DFT results

Compound & Symmetry & System & expt. & Functional & Remark & Bulk modulus [GPa] \\
\hline
GaAsO4 & Cmmm & - & - & DFT-PBEsol & - & 203 \\
ordered TiPtSi$_{0.25}$Ge$_{0.75}$ & P$\bar{4}$3m, cubic & - & - & PET-OMAD-S (machine-learned potential) & - & 159 \\
In$_{3}$Al$_{4}$Sb$_{7}$ & R3m, rhombohedral & - & - & PET-OMAD-S (machine-learned potential) & - & 46 \\
HfIrGe$_{2}$ & P4/nmm, tetragonal & - & - & DFT-PBEsol & - & 148 \\
LiTiRuSb & F$\bar{4}$3m, cubic & - & - & PET-OMat-S+D3(BJ) (machine-learned potential) & - & 151 \\
Zr4TaAl & Amm2 & - & - & EAM (force field) & - & 90 \\
Sr2Ir2GaSn & P4mm & - & - & DFT-PBEsol & - & 53 \\
HfTaAg & P4/nmm, tetragonal & - & - & DFT-PBEsol & - & 152 \\
Ca$_{3}$AlO & Pm$\bar{3}$m, cubic & - & - & PET-OMAD-S (machine-learned potential) & - & 53 \\
Ba$_{2}$Cu$_{2}$Cd$_{2}$S$_{5}$ & C2/m, monoclinic & - & - & DFT-PBEsol & - & 48 \\
Pd$_{2}$AgCu$_{3}$ & P4/mmm, tetragonal & - & - & PET-OMat-S (machine-learned potential) & - & 135 \\
Rh2ZnGa & P4/mmm & - & - & DFT-PBEsol & - & 209 \\
Ti$_{4}$C$_{2}$SbP & P$\bar{6}$m2, hexagonal & - & - & PET-OMAD-S (machine-learned potential) & - & 165 \\
Rb$_{4}$AuBr$_{3}$ & Cmmm, orthorhombic & - & - & DFT-PBEsol & - & 13 \\
ordered NaMgSb$_{0.5}$As$_{0.5}$ & P4mm, tetragonal & (1+1) SL & - & DFT-PBEsol & - & 32 \\
NdCuP$_{2}$ & I$\bar{4}$m2, tetragonal & - & - & PET-OMat-S (machine-learned potential) & - & 96 \\
CrSi$_{2}$ & P4/mmm, tetragonal & - & CrSi2 (P6222): bulk modulus 172 GPa (single crystal) & PET-OMat-S (machine-learned potential) & not the ground state & 142 \\
CaNi$_{2}$P$_{4}$ & I4/mmm, tetragonal & - & - & SevenNet-0 (machine-learned potential) & - & 108 \\
Al$_{3}$P$_{2}$As & Imm2, orthorhombic & - & - & PET-MAD-S 1.6+D3(BJ) (machine-learned potential) & - & 78 \\
Pt$_{4}$NiAu & P4/mmm, tetragonal & - & - & DFT-r2SCAN & doubtful & 234 \\
ZrTiAg & P4/mmm, tetragonal & - & - & EAM (force field) & - & 105 \\
Rh$_{2}$Ga$_{2}$Ge & P$\bar{3}$m1, trigonal & - & - & DFT-PBEsol & - & 158 \\
BeO & Pm$\bar{3}$n, cubic & - & BeO (P63mc): bulk modulus 220 GPa & DFT (LDA) & - & 185 \\
Hf$_{2}$TiAl & Fm$\bar{3}$m, cubic & - & - & DFT-HSE06 & doubtful & 115 \\
Sr$_{2}$Au$_{2}$ZnSi$_{5}$ & Amm2, orthorhombic & - & - & DFT-r2SCAN & - & 80 \\
Ti3MoAl2 & P4/mmm & - & - & DFT-PBEsol & - & 134 \\
In4Bi3P & P-43m & - & - & PET-OMAD-S (machine-learned potential) & - & 41 \\
YCo$_{2}$BSi & I4mm, tetragonal & - & - & SevenNet-l3i5 (machine-learned potential) & - & 133 \\
HfV$_{2}$PtS$_{8}$ & C2/m, monoclinic & - & - & DFT-r2SCAN & - & 49 \\
Sr$_{2}$SeI$_{2}$ & P$\bar{3}$m1, trigonal & - & - & vdW-DF2 & - & 17 \\
Au$_{7}$Zn & Fm$\bar{3}$m, cubic & - & - & DFT-PBEsol & - & 166 \\
SrRuHgH$_{6}$ & R3m, rhombohedral & - & - & PET-OMat-S+D3(BJ) (machine-learned potential) & - & 44 \\